Calculated properties

PBE+D3(BJ) run on hexagonal CrVS4 in P-6m2, (0001) in-plane biaxial strain of -1.5% finished: a-axis lattice constant = 3.027 Å, c lattice constant = 11.76 Å, calculated density = 4.113 g/cc, mean NN distance = 2.298 Å, shortest V–neighbor distance in the first coordination shell = 2.316 Å, distance from vanadium to the furthest atom in its first coordination sphere = 2.316 Å
DFT-PBEsol run on orthorhombic AgBF4 (silver(I) tetrafluoroborate) in Cmcm finished: V/N = 13.5 Å^3/atom [observed: AgBF4 (Pnma): volume = 12.09 Å³/atom (diffraction)]
r2SCAN+rVV10 run on Li2SnN2 in P-3m1 finished: wavenumber of the lowest-lying optical phonon at the Brillouin zone centre (negative if imaginary) = 264.7 cm-1
rigid-ion Morse (force field) run on anatase-type stannic oxide in I41/amd, uniaxial [110] strain of -1% finished: V/N = 13.2 Å^3/atom [observed: unstrained SnO2 (P42/mnm): volume = 11.91 Å³/atom (diffraction)]
DFT-PBE run on wurtzite SiGe (remark: without LO-TO splitting) finished: ω_max(Γ) = 396 cm-1 [observed: Si0.5Ge0.5 (diamond-type random alloy, Fd-3m): highest zone-centre phonon = 490 cm⁻¹ (film, 300 K, Raman scattering)]
DFT (LDA) run on hexagonal HfVN2 in P-6m2 finished: V/N = 9.7 Å^3/atom
DFT-PBEsol run on orthorhombic HfWO5 in Pmn21, (010) in-plane biaxial strain of +1% finished: V/N = 14.3 Å^3/atom
DFT-r2SCAN run on orthorhombic RuNbO4 in Cmmm, uniaxial [100] strain of +3.6% (remark: doubtful: the average over energy may be far from the value at the Fermi level itself, and can even change the other way) finished: D(E) averaged from about 0.2 eV below to about 0.2 eV above E_F = 0.776 states/eV per atom